crystal & symmetry & system & experiment & method & result \\
\hline
Sc$_{4}$AsS$_{3}$ & I4/mmm, No. 139 & - & - & DFT (r2SCAN) & plasma energy ħω_p (r2SCAN) 5.44 eV; r2SCAN square-wire resistivity ρ (w = 8 nm, T = 300 K) 35.7 μΩ cm; electrical resistivity due to phonon scattering at 77 K, calculated with Ziman's formula and the r2SCAN functional 3.71 μΩ cm; r2SCAN Drude scattering time τ at 300 K 6.1 fs; phonon-limited temperature coefficient of resistivity α (r2SCAN, 300 K) 0.370 % per K; resistivity anisotropy ρ$_{max}$/ρ$_{min}$ (r2SCAN) 1.06 \\
α-sodium cobalt oxide & - & (10$\bar{1}$4) surface plane, NM calculation & - & r²SCAN+U & E$_{surf}$ 1.16 J/m^2 \\
Cs$_{2}$CaGeCl$_{6}$ & Fm$\bar{3}$m, No. 225 & - & - & r²SCAN+rVV10 & volume per atom 30.1 Å³ per atom \\
Ti$_{2}$SnO$_{6}$ & C2/c, No. 15 & gap: HSE06, wavelength: 2000, thickness: 500 & - & DFT (r2SCAN) & calculated Kane energy E$_{P}$ of the lowest direct interband transition 0.03 eV \\
CdAu$_{2}$SnO$_{4}$ & P2/m, No. 10 & - & - & r²SCAN+rVV10 & volume per atom 14.7 Å³ per atom \\
c-boron nitride & - & - & volume = 5.91 Å³/atom (diffraction) & r²SCAN+rVV10 & volume per atom 5.9 Å³ per atom \\
Be$_{5}$GeAs$_{2}$Se$_{4}$ & P$\bar{4}$m2, No. 115 & - & - & DD-RSH-CAM with spin-orbit coupling & calculated excess of the smallest direct bandgap over the fundamental bandgap at the DD-RSH-CAM level 0.06 eV \\
Tl$_{3}$Sc$_{3}$Te$_{2}$Se$_{4}$ & C2/m, No. 12 & temperature: 900, bands: hse06, carriers: electrons, doping: 19 & - & strained cells' stresses (r²SCAN) & longitudinal modulus C$_{L}$ as entered in AMSET 75 GPa \\
Fe$_{3}$As & Cmcm, No. 63 & - & - & DFT (r2SCAN) & volume per atom 13.0 Å³ per atom \\
HgZnS2 & I-42d & (001) surface & - & DFT (r2SCAN) & E$_{surf}$ 0.45 J/m^2 \\
Ti$_{5}$Sn$_{3}$ & P6$_{3}$/mcm, No. 193 & (10$\bar{1}$1) surface plane & - & DFT (r2SCAN) & WF 4.00 eV \\
Ba7Bi3O2 & I4/mmm & - & - & r²SCAN+rVV10 & ΔH$_{f}$ -1.73 eV/atom \\
Ni3MnO7 & P-1 & - & - & DFT (r2SCAN) & volume per atom 9.0 Å³ per atom \\
Cu3Ta7O19 & P63/m & - & - & r²SCAN+rVV10 & elastic shear modulus 48 GPa; Young's modulus (Y) 133 GPa \\
NaYMg2S4 & P-3m1, trigonal & - & - & DFT (r2SCAN) & volume per atom 22.8 Å³ per atom \\
ScMg$_{3}$Si$_{4}$ & Pmm2, No. 25 & - & - & DFT (r2SCAN) & B$_{0}$ 78 GPa \\
LaHfZr$_{4}$GeNbO$_{16}$ & P2$_{1}$, No. 4 & (10$\bar{2}$) surface plane & - & DFT (r2SCAN) & E$_{surf}$ 1.54 J/m^2 \\
La3Ti2Ge4N11 & Pc & (11-1) surface & - & DFT (r2SCAN) & E$_{surf}$ 1.39 J/m^2 \\
CaNi$_{2}$O$_{4}$ & P2/c, No. 13 & - & - & DFT (r2SCAN) & elastic shear modulus 34 GPa; Young's modulus (Y) 95 GPa \\
PdSi6As2 & R-3m & - & - & DFT (r2SCAN) & ΔH$_{f}$ -0.05 eV/atom \\
TaAlSi & Cmcm, No. 63 & - & - & r²SCAN+D4 & total magnetic moment per atom 0.00 μ_B/atom \\
CoNi$_{3}$ & P6$_{3}$/mmc, No. 194 & - & Co0.25Ni0.75 (alloy, fcc, Fm-3m): saturation moment per atom = 0.876 μB (298 K) & DFT (r2SCAN) & total magnetic moment per atom 1.05 μ_B/atom \\
CuIrO$_{2}$ & P6$_{3}$/mmc, No. 194 & temperature: 300, grain: 50 & - & Boltzmann equation in PET-MAD, on a structure that the potential relaxed and DFT didn't & average κ$_{L}$ at 300 K (MLIP, BTE) 22.74 W/(m K); highest principal lattice thermal conductivity at 300 K from the Peierls–Boltzmann equation with a machine-learned force field 24.41 W/(m K); Boltzmann-transport lattice thermal conductivity κ$_{l}$ along the poorest-conducting direction at 300 K from a machine-learned force field 19.40 W/(m K); highest-to-lowest directional ratio of lattice thermal conductivity κ$_{l}$ at 300 K obtained by solving the BTE with a machine learning potential (MLP) 1.26; mean lattice contribution to the thermal conductivity at 300 K with all elements monoisotopic (Boltzmann equation, machine-learnt potential) 23.29 W/(m K); mean relative phonon linewidth at 300 K (BTE, machine-learning potential) 1.93 % \\
K$_{7}$Pd$_{6}$Se$_{12}$I & R3m, No. 160 & - & - & hybrid DFT (HSE06) & calculated E$_{g}$ (direct) 1.40 eV; crystal density 4.47 g/cm3; energy relative to competing phases 56 meV per atom \\